First-principles data

At the the study of a defect (r2SCAN+rVV10, against HSE06's band edges) level, Se-site P in HgZn₃Se₄ (Pmn2₁) shows an energy of formation of the defect with the Fermi energy at the gap centre, in the growth limit that favours it of 1.00 eV and a mid-gap defect formation energy minimised over sites and allowed chemical potentials of 0.94 eV.
According to r2SCAN+U, CaCuF₄ (I4/mcm) has a shear elastic modulus of 38 GPa and an E of 100 GPa.
According to HSE06, Nb9VO25 (I-4) has a computed band gap of 3.51 eV.
At the HSE06 level, LuVO4 (Cmcm) shows a computed band gap of 4.99 eV. In experiments on LuVO4 (I41/amd), the optical gap is 3.76 eV (at an unstated temperature, by optical absorption, on a single crystal).
According to r²SCAN, Zr₅Rh₂In₄ (041) (Pbam) has a workfunction of 4.01 eV.
At the r2SCAN+rVV10 level, KHoTe2 (R-3m) shows an enthalpy of formation of -1.65 eV/atom.
At the r²SCAN level, the (010) surface of Ti2NbC3 (Pnma) shows a workfunction of 3.91 eV.
According to r2SCAN+rVV10, without spin-orbit coupling, at 300 K, NaInGeSe₄ (P2₁/c) has an electron density-of-states effective mass of 0.28 m_0 and a density of states effective mass of holes mdh of 3.79 m_0.
At the r²SCAN level, BaPd₂Se₄ (102̄) (P2₁/m) shows an ionization potential (IP) of 4.77 eV.
At the r2SCAN+rVV10 level, TaMo₂ (I4/mmm) shows a volumetric mass density of 12.74 g/cm^3, a signed distance to the hull of all other phases (positive above) of -7 meV per atom, an E_coh per atom of 6.97 eV/atom and a total DOS at the Fermi energy of 0.37 per eV per atom.
At the r²SCAN level, Ti₃NiSi₃ (101̄) (C2/m) (non-spin-polarized) shows a surface energy of 2.21 J/m^2.
According to r2SCANh, Ag₁₂Al₁₂TeSe₁₂S₁₁ (P1) has an enthalpy of formation of -0.84 eV/atom.
At the r²SCAN level, RbYSe₂ (P6₃/mmc) shows a V/N of 30.7 Å³ per atom.
At the Boltzmann equation in r2SCAN+U level, ZnNiO₂ (R3̄m) (temperature: 300) (remark: without scattering by spins) shows a directionally averaged κL at 300 K (BTE, r2SCAN+U) of 12.11 W/m·K, a minimum over directions of the lattice thermal conductivity κl at 300 K from Boltzmann transport using r2SCAN with a Hubbard U correction of 12.09 W/m·K and a κL,max/κL,min at 300 K from the r²SCAN+U phonon BTE of 1.00.
At the r²SCAN level, WRh (100) (Pmma) (slab: large) shows a r2SCAN Ead(H₂O) of -0.70 eV, a r2SCAN Ead(NH₃) of -1.11 eV and a r2SCAN adsorption energy difference (H₂O minus NH₃) of 0.41 eV.
At the PBEsol level, In₂Ti₅N₃ (011̄8) (R3̄m) shows a workfunction of 3.48 eV.
According to r2SCAN+rVV10, Pd₃Te₈ (101̄0) (R3̄) has a surface energy of 0.49 J/m^2.
At the HSE06 level, alpha-manganese(IV) oxide shows a computed Eg (direct) of 3.15 eV, a volumetric mass density of 4.34 g/cm^3 and a signed distance to the hull of all other phases (positive above) of -40 meV per atom. In experiments on MnO2 (I4/m), the density is 4230 kg/m³ (cryptomelane, α). In experiments on MnO2 (P42/mnm), the band gap is 0.26 eV (powder).
At the r²SCAN level, the (001) surface of Hf3Ni5 (Cmcm) (no spin) shows a surface energy of 2.03 J/m^2.
At the r²SCAN level, the (010) surface of Sc5Sn (Cmmm) shows a surface energy of 1.10 J/m^2.
According to band alignment (HSE06, as a correction to r2SCAN), Y₂Mn₂O₇ (211) (Fd3̄m) (remark: a learned potential puts a cut that couldn't be used 0.44 J/m² lower) has a barrier height for electron injection from InP (HSE06) of 0.23 eV, a valence-band discontinuity ΔEv seen by holes from InP (HSE06 hybrid functional) of 1.12 eV and a limiting band-offset barrier for carriers from InP at the most stable face (HSE06) of 0.23 eV.
According to r²SCAN, La₂B₄O₉ (101̄) (P1̄) has an ionization potential (IP) of 7.10 eV.
According to r²SCAN, TiVIr₂ (201) (Cmcm) has a surface energy of 2.79 J/m^2.
At the r2SCAN+rVV10 level, chalcopyrite BeGeP₂ shows a bulk modulus K of 93 GPa.
At the r²SCAN level, Rb₂GeS₃ (C2/m) shows a bulk modulus K of 18 GPa.
According to r²SCAN, interstitial H in Ni2GeSi (P21/m) has a H–host binding energy for a single guest atom of -0.93 eV, a partial atomic volume of a single added H atom of 3.4 Å³ and a Δμ_tot of the cell upon incorporation of a single H atom of 0.00 μB.
At the r2SCAN+rVV10 level, PbAl₂Ge₂O₈ (P2₁/c) shows a V/N of 14.1 Å³ per atom.
At the the study of doping limits (r2SCAN, against HSE06's band edges) level, SrWN3 (P1) shows an EC − EF at the n-type doping limit of -0.45 eV, a Fermi-level limit for hole doping, measured upward from the top of the valence band of 1.53 eV and a max(n-type doping limit below CBM, p-type doping limit above VBM) of 1.53 eV.
At the band alignment (HSE06, as a correction to r2SCAN+rVV10) level, the (110) surface of Zn2SnGeP4 (I-4) (remark: about 0.4 eV less on a face of like energy) shows a band-edge overpotential for oxygen evolution χ(O₂) at pH 7 (HSE06) of 0.40 eV.
According to r²SCAN, Sr4CaO5 (C2/m) has an enthalpy of formation of -3.02 eV/atom.
According to r2SCAN+rVV10, TiTc₂Sb (Fm3̄m) has a shear elastic modulus of 112 GPa and an E of 289 GPa.
According to r2SCAN+rVV10, MgCN2 (I-42d) has a V/N of 13.5 Å³ per atom.